Computed values

PtNi3GeSi3 in Pm
functional: r²SCAN
formation energy: -0.5 eV/atom

PdIn2Si2 in P-3m1
functional: PET-OMAD-S (machine-learned potential)
elastic constant C44: 11.15 GPa
Poisson's ratio (Hill average): 0.398
longitudinal speed of sound in a polycrystal: 3.687 km/s
transverse speed of sound in a polycrystal: 1.516 km/s
elastic Debye temperature: 187.9 K

Zn2STe in R3m
functional: PET-OMat-S (machine-learned potential)
shear modulus (Hill average): 22.88 GPa
Young's modulus (Hill average): 59.67 GPa
elastic constant C11: 87.14 GPa
elastic constant C12: 32.84 GPa
elastic constant C13: 29.54 GPa
elastic constant C33: 99.23 GPa

Ti<sub>3</sub>SiO<sub>8</sub> in C2/m, no. 12
functional: PET-OMAD-S (machine-learned potential)
volume: 10 Å³/atom

Ge<sub>3</sub>Si in P3m1, no. 156, (0001) biaxial strain, ε = +2.4%
functional: GFN1-xTB (tight binding)
remark: without LO-TO splitting
highest zone-center phonon frequency: 306 cm-1

Ga2PAs in P3m1, -1% biaxial strain in the (10-10) plane
functional: HSE06@PBE
calculated band gap: 1.5 eV
observed: unstrained GaP0.5As0.5 (alloy, F-43m): band gap 2.05 eV

Li2TaNbO6 in R-3
functional: PBE
hole mass (harmonic mean over directions): 1.775 m_e
shear modulus (Hill average): 98.52 GPa
Young's modulus (Hill average): 240.5 GPa
elastic constant C11: 264.6 GPa
elastic constant C12: 50.41 GPa

akimotoite (MgSiO<sub>3</sub>) in R-3, no. 148
functional: PBE
density: 3.679 g/cm³
mean distance to the nearest neighbour: 1.830 Å
lattice constant a: 4.783 Å
lattice constant c: 13.72 Å
mean distance from the Si site to its 6 nearest neighbours: 1.815 Å
observed: density 3.82 g/cm³ (ilmenite, single crystal), a = 4.729, c = 13.561 Å (single crystal, single-crystal X-ray diffraction)